First-principles data

ZnAlB4 [No. 191]; RPA@r²SCAN; formation energy 0.06 eV per atom
Ca6Si2SO [No. 12]; DFT (LDA); bulk modulus 57 GPa
VGa [No. 63], at the lattice parameters of TaGa; HSE12; density of states within about 0.2 eV of the Fermi level 0.195 states/eV per atom; mean Fermi velocity 3.939 10⁵ m/s
ZrTiPt2Si2 [No. 115], -0.8% (100) biaxial strain; DFT-PBEsol (remark: without LO-TO splitting); highest zone-center phonon frequency 360 cm⁻¹
RbCu3TeSe [P3m1]; DFT-PBEsol; volume 28.3 Å³ per atom
lithium metathioborate (LiBS2) [No. 122]; rev-vdW-DF2; hole mass (harmonic mean over directions) 0.489 m_e
Rb2TlTaSe4 [I-42m]; rev-vdW-DF2 (remark: doubtful); hole mass (harmonic mean over directions) 0.971 m_e
MnRh2Ga [No. 225], uniaxial [001] strain of -0.75%; LDA+SOC; density of states within about 0.2 eV of the Fermi level 0.614 states/eV per atom; largest spin moment on one atom 3.280 μB; largest orbital moment on one atom, in size 0.037 μB
Cd2Sc3InO8 [No. 166], -1.2% (0001) biaxial strain; hybrid DFT (HSE06); calculated smallest direct gap 4.138 eV
PbCd5Te6 [R3]; DFT (LDA); lowest optical phonon at the zone centre (negative if imaginary) 23.19 cm⁻¹
CsRbSrS2O8 [No. 160]; DFT (r2SCAN); density 4.008 g/cm³; mean distance to the nearest neighbour 1.782 Å; lattice constant a 5.612 Å; mean distance from the S site to its 4 nearest neighbours 1.485 Å
CdGa2Se2 [No. 166]; DFT (r2SCAN); calculated band gap 0.47 eV
Mg4Mn4Si3Ge [No. 107], uniaxial [110] strain of +1.5%, laterally clamped; HISS (remark: not the ground state); density of states within about 0.4 eV of the Fermi level 0.235 states/eV per atom; spin polarisation near the Fermi level -16.16 %; largest spin moment on one atom 4.363 μB
MgCd2Zn3Te6 [No. 156]; GW (G0W0@r²SCAN); calculated band gap 1.99 eV
Al2GaP3Ge3S3 [No. 157]; BEEF-vdW; formation energy -0.46 eV per atom
SnSiGe2 [No. 156], uniaxial [1-100] strain of +4.5%; DFT (LDA); energy relative to the unstrained cell 16.11 meV/atom; uniaxial stress, positive in tension 4.860 GPa
BaSrSnS4 [Ama2]; DFT (r2SCAN) (remark: doubtful); hole mass (harmonic mean over directions) 0.781 m_e
ScRuP [No. 189]; DFT (r2SCAN); density 6.579 g/cm³; mean distance to the nearest neighbour 2.525 Å; lattice constant a 6.540 Å; lattice constant c 3.619 Å; mean distance from the Sc site to its 15 nearest neighbours 2.982 Å
Ni2Si [P-62m]; SevenNet-0 (machine-learned potential) (remark: doubtful: it relaxed to a cell whose proportions differ from the given one's by over 8%); volume 11.2 Å³ per atom [experiment: Ni2Si (P63/mmc): volume = 10.22 Å³/atom (diffraction)]
akimotoite (magnesium metasilicate) [No. 148], uniaxial [1-100] strain of -0.75%; DFT-PBEsol; volume 8.8 Å³ per atom [experiment: unstrained MgSiO3 (R-3): volume = 8.75 Å³/atom (diffraction)]
wurtzite boron arsenide; MS-PBEl; volume 13.9 Å³ per atom [experiment: BAs (F-43m): volume = 13.63 Å³/atom (diffraction)]
V4NiPd [No. 65]; DFT (r2SCAN); lowest optical phonon at the zone centre (negative if imaginary) 98.57 cm⁻¹
IrAsTe [No. 31]; hybrid DFT (HSE06); volume 20.3 Å³ per atom
Mg3Cd4S5Se2 [No. 160]; DFT (r2SCAN); mean electron effective mass 0.21 electron masses